Formula & Space group & Case & Method & Remark & Result & measured \\
\hline
GaBP$_2$ & P$\bar{4}$m2, #115 & -0.8% strain applied along the [100] axis & r2SCAN meta-GGA & - & cell volume per atom 16 Å^3/atom & - \\
ordered GeS$_{0.25}$Se$_{0.5}$Te$_{0.25}$ & P4/mmm, #123 & - & revTPSS & - & cell volume per atom 23 Å^3/atom & - \\
orthorhombic MgSiN2 & Pna21 & -0.8% biaxial strain in the (001) plane & WC & - & calculated minimum direct band gap 4.697 eV & MgSiN2 (Pna21): smallest direct gap 6.35 eV (film, optical transmittance) \\
hafnium disulphide & R$\bar{3}$m, #166 & +0.5% strain applied along the [0001] axis & evGW0@PBEsol & - & calculated minimum direct band gap 3.296 eV & - \\
Ba2Rh2Zn & R-3m & - & r2SCAN meta-GGA & doubtful & mean density of states in a window of roughly ±0.2 eV centred on E$_F$ 0.603 states/eV per atom & - \\
La2RuPtSi6 & Amm2 & - & DFT-LDA & - & cell volume per atom 18 Å^3/atom & - \\
HfHgCu4 & F-43m & - & WC & - & polycrystalline P-wave velocity 4.884 km s⁻¹; aggregate shear-wave velocity V$_S$ 2.653 km s⁻¹; Debye characteristic temperature from elastic data 369.0 K & - \\
CuSnAsTe & R3m & - & PET-MAD-S 1.6 (machine-learned potential) & - & ΔE$_f$ -0.1 eV/atom & - \\
NiSn2 & I4/mcm & - & r2SCAN+rVV10 & - & mean density of states in a window of roughly ±0.2 eV centred on E$_F$ 0.426 states/eV per atom & - \\
VWCN & P3m1, #156 & +0.8% strain applied along the [11$\bar{2}$0] axis & vdW-DF-cx & - & cell volume per atom 10 Å^3/atom & - \\
ZrNi$_4$Ag & F$\bar{4}$3m, #216 & biaxially strained by -1.2% in the (001) plane & DFT-LDA & - & mean density of states in a window of roughly ±0.2 eV centred on E$_F$ 0.677 states/eV per atom; strain energy E$_s$ 3.943 meV per atom; average in-plane normal stress (+ tensile, − compressive) -4.594 GPa & - \\
ordered ScAl$_{0.5}$In$_{0.5}$ & Fm$\bar{3}$m, #225 & cell parameters taken from Sc$_2$ZnIn & r2SCAN meta-GGA & - & nearest-neighbor distance averaged over all atoms 2.985 Å; mean bond length between the Al site and its 8 nearest neighbours 2.985 Å & - \\
Ta$_4$NbV$_2$ & Cmmm, #65 & - & HSE06 hybrid DFT & - & aggregate shear-wave velocity V$_S$ 2.288 km s⁻¹; Debye characteristic temperature from elastic data 299.0 K & - \\
TeO3 & R-3c & -0.8% biaxial strain in the (10-10) plane & DFT-LDA & - & cell volume per atom 11 Å^3/atom & unstrained TeO3 (R-3c): volume 11.27 Å³/atom (diffraction) \\
TiV$_2$C & Cmcm, #63 & - & GGA-PBEsol & - & ΔE$_f$ -0.4 eV/atom & - \\
SnPS$_3$ & R$\bar{3}$, #148 & -1% strain applied along the [11$\bar{2}$0] axis & HSE06 hybrid DFT & - & calculated minimum direct band gap 2.383 eV & - \\
Rb$_4$GaBr$_5$ & I4, #79 & - & PET-OMat-S (machine-learned potential) & without LO-TO splitting & highest phonon wavenumber at q = 0 (without LO–TO splitting) 112 cm-1 & - \\
B$_3$Al$_2$As$_4$Sb & R3m, #160 & - & HSE06 hybrid DFT & - & calculated band gap 0.9 eV & - \\
zinc fluorotitanate & P$\bar{1}$, #2 & - & MS1 & - & calculated band gap 4.8 eV & - \\
Ga$_2$S$_2$Te & Cc, #9 & -1.5% strain applied along the [100] axis & GGA-PBEsol & - & strain energy E$_s$ 0.989 meV per atom; uniaxial stress σ (positive in tension) -0.861 GPa & - \\
Ca4NAsTe & Cmcm & - & SOGGA11 & - & harmonic average of the effective mass of holes over crystal directions 0.329 m₀ & - \\
La6N4TeS & C2/m & - & MACE-MPA-0 (machine-learned potential) & - & B$_0$ 87 GPa & - \\
VMnSe$_2$ & P$\bar{4}$m2, #115 & - & HSE06+D3(BJ) & - & calculated band gap 0.0 eV & - \\
L11 PdAg & - & - & GGA-PBEsol & - & cell volume per atom 15 Å^3/atom & - \\
Ni$_2$InAuSn$_2$ & P$\bar{4}$m2, #115 & - & BLYP & - & ΔE$_f$ -0.1 eV/atom & - \\
W$_2$PtIr & Amm2, #38 & - & vdW-DF3-opt2 & doubtful: it includes the strain energy of another functional's geometry & ΔE$_f$ -0.2 eV/atom & - \\
Na4RaP2 & R-3m & -2% uniaxial strain along [1-100] & GGA-PBEsol & without LO-TO splitting & highest phonon wavenumber at q = 0 (without LO–TO splitting) 250 cm-1 & - \\
Ca$_2$PF & Pmmn, #59 & - & r2SCANh & - & cell volume per atom 21 Å^3/atom & - \\
PtPd2 & Cmcm & - & r2SCAN meta-GGA & - & first-shell Pt bond distance (max.) 2.801 Å & - \\
ordered Mg$_{0.5}$Zn$_{0.5}$PbAs$_2$ & I$\bar{4}$, #82 & - & r2SCAN meta-GGA & - & ΔE$_f$ -0.2 eV/atom & - \\
MgZn5Te6 & P3m1 & +0.8% biaxial strain in the (10-10) plane & TPSSh & - & calculated minimum direct band gap 2.017 eV & - \\
Y$_3$SbSe$_2$ & Immm, #71 & cell parameters taken from Y$_3$SbTe$_2$ & HSE06 hybrid DFT & - & mean density of states in a window of roughly ±0.2 eV centred on E$_F$ 0.444 states/eV per atom & - \\